Simulation summary

We ran HSE06 hybrid DFT on MnS2 (space group Pnnm) and found that its magnetic moment is 0.00 μB/atom.

We ran DFT (PBEsol) on Ga$_{2}$S$_{3}$ (space group R-3c) and found that its formation energy is -0.57 eV/atom. Experiment gives Ga2S3 (Cc) a formation enthalpy of -1.065 eV/atom (298 K).

When 1T-SnSSe (+2.4% uniaxial strain parallel to [11-20]) is calculated with PBE+D3, the electron effective mass is 0.36 m_e.

When ordered Ge$_{1.5}$Si$_{1.5}$N$_{4}$ (space group C2) (+1% equibiaxial strain in (010)) is calculated with DFT (PBEsol), the energy relative to the unstrained cell is 1.956 meV/atom and the mean in-plane stress, positive in tension is 3.057 GPa.

When RuCo$_{3}$GeSi$_{3}$ (space group R3) is calculated with r2SCAN meta-GGA, the magnetic moment is 0.20 μB/atom.

When tetragonal PbTiO$_{3}$ (+3% equibiaxial strain in (110)) is calculated with r2SCAN0 (remark: doubtful: the step to a band edge, which was taken from another method's bands, may not hold here), the calculated smallest direct gap is 4.954 eV.

We ran r2SCAN+D3(BJ) on NbVWS$_{8}$ (space group Cm) and found that its volume is 27.1 Å³/atom.

When CoPtPdNi (space group Cmmm) (+1.5% uniaxial strain parallel to [001]) is calculated with DFT (PBE), the density of states within about 0.2 eV of the Fermi level is 1.279 states/eV per atom, the spin polarisation near the Fermi level is -62.75 %, the largest spin moment on one atom is 1.949 μB, the energy relative to the unstrained cell is 2.422 meV/atom and the uniaxial stress, positive in tension is 3.576 GPa.

When RuVIr$_{2}$Si$_{8}$ (space group P2/m) (at 2.5 gigapascals) is calculated with optB88-vdW, the volume is 15.1 Å³/atom.

We ran MACE-MPA-0 (machine-learned potential) on BiGaN2 (space group R-3m) and found that its volume is 13.4 Å³/atom.

When w-BN (space group P6$_{3}$mc) (-2.25% equibiaxial strain in (0001)) is calculated with GFN1-xTB (tight binding), the volume is 5.7 Å³/atom. In the lab, unstrained BN (F-43m) shows a volume of 5.91 Å³/atom (diffraction).

We ran SevenNet-0+D3(BJ) (machine-learned potential) on Hg2ZnSe3 (space group C2) and found that its lowest optical phonon at the zone centre (negative if imaginary) is 30.02 cm⁻¹.

We ran DFT (PBEsol) on NiO (space group R-3m) and found that its largest spin moment on one atom is 1.266 μB. In experiments on it, the ordered moment is 2 μB (rhombohedral, for Ni, neutron diffraction).

When H$_{2}$PbCr$_{2}$As$_{2}$O$_{10}$ (space group C2/m) is calculated with r2SCAN meta-GGA, the largest spin moment on one atom is 2.882 μB.

We ran DFT (PBEsol) on ferroelectric LiTaO$_{3}$ and found that its calculated band gap is 3.64 eV. Measurements on it find a band gap of 4.7 eV.

When ordered InSe$_{0.5}$S$_{0.5}$ (space group Pmn2$_{1}$) is calculated with r2SCAN meta-GGA, the volume is 26.4 Å³/atom.

When Sc$_{2}$In$_{3}$GaN$_{6}$ (space group Cm) (+1.2% equibiaxial strain in (001)) is calculated with DFT (PBEsol), the calculated smallest direct gap is 1.242 eV.

When ordered Sn$_{0.1}$Si$_{0.9}$ (space group I-4) is calculated with HSE06@PBE, the calculated band gap is 1.12 eV.

When NaLiMg2F6 (space group Amm2) (at 10 GPa) is calculated with r2SCAN meta-GGA, the calculated smallest direct gap is 8.922 eV.

We ran DFT (PBE) on HfNi$_{12}$Ga$_{3}$ (space group P4/mmm) (+2% equibiaxial strain in (001)) (remark: doubtful) and found that its density of states within about 0.4 eV of the Fermi level is 0.773 states/eV per atom.

When K$_{3}$MoF$_{6}$ (space group Fm-3m) is calculated with DFT (PBE), the largest spin moment on one atom is 1.682 μB.

We ran Stillinger-Weber (force field) on wurtzite GaN (space group P6$_{3}$mc) (at 3 gigapascals) and found that its volume is 11.3 Å³/atom. In experiments on GaN (P63mc) at ambient pressure, the volume is 11.52 Å³/atom (diffraction).

When W$_{2}$In$_{2}$BC (space group Amm2) is calculated with DFT (PBEsol), the density of states within about 0.2 eV of the Fermi level is 0.470 states/eV per atom.

When corundum-type Ti$_{2}$O$_{3}$ (space group R-3c) (+2% equibiaxial strain in (0001)) is calculated with DFT (PBEsol), the calculated band gap is 0.00 eV. Measurements on unstrained Ti2O3 (corundum, R-3c) find a band gap of 0.2 eV (298 K).

When TiMn$_{5}$Sn$_{2}$ (space group Amm2) is calculated with DFT (PBE) (remark: doubtful), the formation energy is 0.00 eV/atom.

When ordered Hg$_{0.5}$Zn$_{0.5}$S$_{0.5}$Se$_{0.5}$ (space group R3m) is calculated with RPBE, the electron effective mass is 0.05 m_e.

We ran rev-vdW-DF2 on TaWSe$_{4}$ (space group P-6m2) and found that its density is 8.831 g/cm³, its mean distance to the nearest neighbour is 2.575 Å, its lattice constant a is 3.376 Å, its lattice constant c is 12.97 Å and its mean distance from the Se site to its 3 nearest neighbours is 2.575 Å. In the lab, W0.50Ta0.50Se2 (alloy, CdCl2 type, R-3m) shows a density of 8.999 g/cm³ (powder, X-ray density).

When TlI (space group F-43m) is calculated with rev-vdW-DF2, the energy relative to the CsCl type structure is 176.0 meV/atom.

We ran HSEsol on ordered Sc$_{0.5}$Al$_{0.5}$N (space group P-3m1) and found that its calculated smallest direct gap is 2.465 eV.

When CoCuGe$_{2}$ (space group Pmn2$_{1}$) is calculated with r2SCAN meta-GGA, the density of states within about 0.2 eV of the Fermi level is 0.431 states/eV per atom.

We ran r2SCAN meta-GGA on Pb$_{4}$SnS$_{3}$Se$_{2}$ (space group I4mm) (remark: doubtful: the gap is so narrow that the bands may be inverted) and found that its hole mass (harmonic mean over directions) is 0.189 m_e.

We ran MACE-MPA-0 (machine-learned potential) on GaAl$_{2}$BP$_{4}$ (space group Pm) (-2% equibiaxial strain in (001)) and found that its volume is 18.1 Å³/atom.